DFT results

Formula & Space group & System & Method & Remark & Result & experiment \\
\hline
triclinic C$_2$F$_6$Hg$_2$O$_6$S$_2$ & P-1, #2 & - & mBJ & doubtful & harmonic average of the effective mass of holes over crystal directions 5.804 m_e & - \\
rhombohedral Ge$_4$Ru$_3$W & R3, #146 & - & BEEF-vdW & - & average DOS within approximately ±0.2 eV of the Fermi level 0.698 states/eV per atom & - \\
Rb2Ag2HfSe4 & C222 & - & HSE & doubtful & harmonic average of the effective mass of holes over crystal directions 0.720 m_e & - \\
trigonal O$_2$PbS$_2$SrZn$_2$ & P3m1, #156 & - & vdW-DF-cx & - & average volume per atom 19 Å3/atom & - \\
monoclinic Co$_3$FeV$_2$ & C2, #5 & - & PET-OMat-S (machine-learned potential) & - & average volume per atom 11 Å3/atom & - \\
hexagonal Al$_3$Ti$_4$ & P6/mmm, #191 & uniaxial strain ∥ [11-20]: +2% & HSE & - & average volume per atom 16 Å3/atom & - \\
trigonal Ni$_2$PtRu$_6$ & P-3m1, #164 & pressurized to 1.5 GPa & GGA-PBEsol & - & average volume per atom 13 Å3/atom & - \\
orthorhombic CS$_2$ & Cmce, #64 & pressurized to 0.5 GPa & HSE06+D3 & - & unit-cell parameter a 6.383 Å; lattice parameter b 5.430 Å; c-axis length 9.234 Å; density 1.580 g/cm³; average nearest-neighbor distance 1.542 Å; minimum first-shell distance around C 1.542 Å & CS2 (Cmce): a = 6.344, b = 5.524, c = 8.997 Å (single crystal, 143 K, single-crystal X-ray diffraction, on the paper's own axes); CS2 (Cmce) at ambient pressure: density 1.554 g/cm³ \\